At the r2SCAN+rVV10 level, Sn₂CuNiCo (P3m1, #156) shows an atomic volume of 15.4 Å³/atom.
At the HSE06 level, InNiFeNb (Imm2, #44) shows a DOS within ~0.4 eV of E_F of 0.411 states/eV per atom, a spin polarization around the Fermi energy of -36.39 % and a max. atomic spin moment m_s of 2.837 Bohr magnetons.
According to PBEsol+D3, GaPS₂Se₂ (P1, #1) (remark: doubtful: it includes the strain energy of another functional's geometry) has a heat of formation of -0.39 eV atom⁻¹.
According to MACE-MPA-0 (machine-learned potential), AgCuLa₂Zn₂P₄ (Cm, #8) has an isotropic shear modulus μ (Hill approximation) of 34.17 GPa, a modulus of elasticity (Hill average) of 89.59 GPa, a Voigt-Reuss-Hill Poisson ratio ν_VRH of 0.311, a longitudinal wave speed c_L in a polycrystal of 4.648 km/s, a transverse wave speed c_T in a polycrystalline solid of 2.435 km/s and a Debye characteristic temperature from elastic data of 297.4 K.
At the r2SCAN level, CdCN₂ (R3̄m, #166) shows an atomic volume of 13.3 Å³/atom. Measurements on it find a volume of 13.10 Å³/atom (diffraction).
According to PET-OMAD-S (machine-learned potential), ZrTi₂C (P6₃/mmc, #194) (remark: without LO-TO splitting) has a highest-frequency Γ mode without LO–TO splitting of 641 cm⁻¹.
According to PET-OMat-S (machine-learned potential), AgAl4 (R-3m) (on the lattice of CoAl4) (remark: without LO-TO splitting) has a highest-frequency Γ mode without LO–TO splitting of 430 cm⁻¹.
According to HSE06+D3(BJ), Mo2W2Se7S (Cm) has a calculated VBM–CBM gap of 1.15 eV.
At the PBEsol level, Cs2SnClBr5 (I4mm) (remark: doubtful) shows a hole effective mass (harmonic mean over directions) of 1.095 mₑ.
According to vdW-DF3-opt2, PtRh (R3̄m, #166) has a DOS within ~0.2 eV of E_F of 1.667 states/eV per atom and an average Fermi velocity of 3.856 10⁵ m/s.
At the r2SCAN level, Ti₃C₂N (Immm, #71) shows a unit-cell parameter a of 3.035 angstrom, a lattice constant b of 4.290 angstrom, a cell parameter along the c axis of 9.121 angstrom, a density ρ of 5.079 g/cc, a nearest-neighbor distance averaged over all atoms of 2.141 angstrom and a mean bond length at the Ti site for 6-fold coordination of 2.147 angstrom.
According to HSE06, VP (I41md) (on the lattice of WP) has a calculated VBM–CBM gap of 0.00 eV.
At the PBEsol level, BiRb₂CsF₆ (R3, #146) (remark: without LO-TO splitting) shows a highest-frequency Γ mode without LO–TO splitting of 422 cm⁻¹.
At the LDA level, Ga₃CuAs₂Te₂ (P4̄m2, #115) ((110) in-plane biaxial strain of +0.5%) shows a calculated VBM–CBM gap of 0.00 eV.
According to HSE06, RhSbSe (P2₁3, #198) (at 10 GPa) has a calculated VBM–CBM gap of 1.30 eV.
According to optPBE-vdW, W₂VZr (P4/mmm, #123) has a lowest ω_opt(Γ) (< 0 if imaginary) of 87.27 cm⁻¹.
According to MACE-MPA-0 (machine-learned potential), Ga₂Zr (Cmcm, #63) (remark: without LO-TO splitting) has a highest-frequency Γ mode without LO–TO splitting of 229 cm⁻¹.
At the PBEsol level, MgRbAsBr₅Cl (P1, #1) shows a transverse wave speed c_T in a polycrystalline solid of 1.347 km/s and a Debye characteristic temperature from elastic data of 139.2 K.
At the optB86b-vdW level, MoNbSeTe₃ (P3m1, #156) (biaxially strained by +3% in the (0001) plane, cell otherwise fixed) shows a DOS within ~0.2 eV of E_F of 0.632 states/eV per atom.
At the MACE-MPA-0 (machine-learned potential) level, PtNb (Amm2, #38) shows an isotropic shear modulus μ (Hill approximation) of 69.26 GPa, a modulus of elasticity (Hill average) of 187.1 GPa, a Voigt-Reuss-Hill Poisson ratio ν_VRH of 0.351, a longitudinal wave speed c_L in a polycrystal of 4.609 km/s, a transverse wave speed c_T in a polycrystalline solid of 2.210 km/s and a Debye characteristic temperature from elastic data of 288.5 K.
According to PBEsol, Cu₃TiS₄ (P4̄3m, #215) has a ρ(300 K) of 132.7 μΩ·cm.
According to rev-vdW-DF2, Ti₂Ba₃S₆ (I4/mmm, #139) (biaxially strained by +1% in the (001) plane, cell otherwise fixed) has a net magnetic moment μ of 0.05 μB/atom.
At the r2SCAN level, ordered Mg₀.₇₅Zn₀.₂₅Se (P4̄3m, #215) (at 10 GPa) (remark: without LO-TO splitting) shows a highest-frequency Γ mode without LO–TO splitting of 365 cm⁻¹.
At the PBEsol level, TiZrSi (P6̄2m, #189) shows an atomic volume of 17.2 Å³/atom.